Calculated properties

In the lab, BaBr2 (Pnma) at ambient pressure shows a volume of 33.90 Å³/atom (diffraction).
Q: What does SevenNet-0+D3(BJ) (machine-learned potential) give for orthorhombic BaBr2 (space group Pnma) (at 2 GPa)?
A: The volume is 31.8 Å³/atom.

Task: estimate the PBE result for a nanosheet of platinum disulphide.
Answer: lattice constant a 3.574 Å, mean distance to the nearest neighbour 2.403 Å and height between the outermost atoms 2.463 Å

Q: What does r2SCAN give for HfSnO₄ (space group #166)?
A: The formation energy is -2.73 eV/atom.

Task: estimate the LDA result for bismuth selenide iodide (space group #62) (-0.8% axial strain in the [010] direction) (remark: doubtful).
Answer: hole mass (harmonic mean over directions) 0.543 m_e

Q: What does revTPSS give for PbSnTi₂O₆ (space group #123) (remark: doubtful)?
A: The electron effective mass is 0.65 m_e.

In the lab, GaP (F-43m) shows a hole mass of 0.5 m_e (mean value).
Q: What does GLLB-SC give for zinc-blende GaP (space group F-43m)?
A: The hole mass (harmonic mean over directions) is 0.243 m_e.

Task: estimate the PBE result for NbVP₂ (space group #44) (biaxial ε_∥ = -3%, (001) plane).
Answer: volume 14.3 Å³/atom

Q: What does HSE06 give for ordered Ga₀.₅Al₀.₅As (space group #160)?
A: The theoretical band gap is 1.90 eV.

Q: What does PBEsol give for Hf2Ti3N5 (space group R-3m)?
A: The formation energy is -1.94 eV/atom.

Q: What does HSE06@PBE give for NaAsSeTe (space group #156)?
A: The theoretical smallest direct gap is 0.924 eV.

Task: estimate the PET-MAD-S 1.6 (machine-learned potential) result for Pb₂CdS₃ (space group #164).
Answer: lowest optical phonon at the zone centre (negative if imaginary) 30.09 cm⁻¹

Q: What does PBE give for BaTl₂ (space group #194) (biaxial ε_∥ = +0.5%, (0001) plane) (remark: doubtful)?
A: The density of states within about 0.2 eV of the Fermi level is 0.179 states/eV per atom.

Task: estimate the r2SCAN result for sodium rhenate(VII) (space group #88) (same cell size and shape as AgReO₄).
Answer: elastic constant C13 23.01 GPa, elastic constant C33 54.89 GPa, elastic constant C44 14.96 GPa, Poisson's ratio (Hill average) 0.287, longitudinal speed of sound in a polycrystal 3.060 km/s and transverse speed of sound in a polycrystal 1.671 km/s

Q: What does r2SCAN give for Zn₂AsF (space group #160) (at 15 gigapascals)?
A: The density of states within about 0.2 eV of the Fermi level is 0.080 states/eV per atom.

Q: What does r²SCAN+D3(BJ)-ATM give for InGa3TeSe3 (space group P3m1) (+1.2% shear strain between [1-100] and [11-20])?
A: The hole mass (harmonic mean over directions) is 0.266 m_e, the energy relative to the unstrained cell is 0.382 meV/atom and the shear stress is 0.370 GPa.

Measurements on ZrSi (Pnma) find a volume of 17.41 Å³/atom (diffraction).
Q: What does PBEsol give for FeB-type zirconium monosilicide?
A: The volume is 17.3 Å³/atom.